| crystal | symmetry | case | method | result | observed |
|---|---|---|---|---|---|
| Ba2ScUO6 | Fm-3m | - | r²SCAN+U | density 7.03 g/cm³; energy above competing phases -78 meV/atom | - |
| In2SbAs | I-42d | - | HSE06+D3 | computed band gap 0.54 eV | InAs0.50Sb0.50 (alloy, zinc blende, F-43m): band gap = 0.11 eV (film, 5 K, magneto-infrared transmission) |
| Nb4FeSi | P4/mcc | - | r2SCAN meta-GGA | density 7.79 g/cm³; energy above competing phases 79 meV/atom; cohesive energy 6.10 eV/atom; states at Fermi level 0.91 per eV per atom | - |
| CoNi14In7 | No. 12 | double counting: fixed, kelvin: 600 | PBEsol+DMFT at 600 K with a fixed double counting | magnetic ions' share of the states at the poorer edge of the gap by DMFT, taken as 0 if there is no gap or a wide band sets it 0.0 % | - |
| CaLa3CuSb4 | No. 160 | - | DFT (PBE) | energy of formation -1.04 eV per atom | - |
| Y5Tl3 | P63/mcm | - | r2SCAN meta-GGA | volume 29.3 Å³ per atom | - |
| BaF2 | P4/nmm | - | PBE0 | energy of formation -3.99 eV per atom | BaF2 (Fm-3m): formation enthalpy = -1200 kJ/mol (298 K) |
| KAsO3 | P212121 | - | r2SCAN meta-GGA | electronic permittivity by r2SCAN 2.44 | - |
| Fe3Se4Br | No. 31 | - | r²SCAN+rVV10 | density 5.12 g/cm³; cohesive energy 3.50 eV/atom | - |
| K2Ti6O12S | No. 12 | - | r²SCAN+rVV10 | density 3.10 g/cm³; energy above competing phases 45 meV/atom; cohesive energy 6.34 eV/atom | - |
| SrCaCu2P2 | No. 194 | - | HSE06 hybrid DFT | density 4.42 g/cm³; energy above competing phases 29 meV/atom | - |
| RbCu3O2 | P-3m1 | - | r2SCAN meta-GGA | net moment 0.00 μB per atom | - |
| In7GeIrO8 | No. 216 | - | DFT (PBE) | energy of formation -1.30 eV per atom | - |
| Co8H3 | No. 55 | - | r2SCAN meta-GGA | energy of formation 0.06 eV per atom | - |
| RbAuS2 | No. 47 | - | HSE06 hybrid DFT | computed least direct gap 1.99 eV | - |
| YFeSbO6 | P312 | - | r²SCAN+U | bulk modulus 151 GPa | - |